formula; space group; system; method; remark; theoretical smallest valence-to-conduction band gap at the same k-point [eV]; experiment
trigonal ordered Ge0.25Si0.75; P3m1; (11-20) slab, H-passivated thin film, t = 5.8 Å; PBE0@PBE; -; 3.778; -
cubic YN; Fm-3m; (001) slab, 12.1 Å thin film; DFT-PBE; doubtful: the gap is so narrow that the bands may be crossed or inverted; 0.132; bulk YN (Fm-3m): smallest direct gap 1.45 eV (powder, optical absorption edge)
rhombohedral Sb2SeTe2; R3m; -; DFT (LDA); -; 0.199; Sb2SeTe2 (R-3m): band gap 0.34 eV (296 K, optical transmission)
corundum-type In2O3; R-3c; (0001) slab, 4.9 Å thin film; HSE06@PBE; -; 2.542; bulk In2O3 (cubic, Ia-3): band gap 2.8 eV (direct)
Al3InN4; Cm; (010) surface, 6.4 Å film; DFT-r2SCAN; -; 2.147; -
4H-SiC; P63mc; -; DFT-HSE06; -; 4.443; SiC (3C, F-43m): smallest direct gap 6.0 eV (298 K)
rutile TiO2; -; (110) slab, 6.5 Å thin film; PW91; -; 2.433; bulk TiO2 (rutile, P42/mnm): smallest direct gap 3.2 eV
orthorhombic BN; Fmm2; free-standing 2D crystal, 5-layer stack; rev-vdW-DF2; -; 4.386; BN (hexagonal (layered), P63/mmc): smallest direct gap 6.42 eV (film, 300 K, photocurrent excitation spectroscopy)
trigonal HgCd2SeTe2; P3m1; (11-20) slab, 6.7 Å thin film; DFT-HSE06; -; 1.938; -
wurtzite LiCl; -; (10-10) slab, 10.2 Å thin film; DFT-HSE06; -; 7.054; bulk LiCl (rock-salt, Fm-3m): band gap 9.5 eV (approximate)
monoclinic SnGeSb2Te5; Cm; (010) slab, 12.4 Å thin film; DFT-r2SCAN; -; 0.607; -
tetragonal SiS2; I-42d; (110) slab, 6.0 Å thin film; DFT-PBE; -; 2.278; -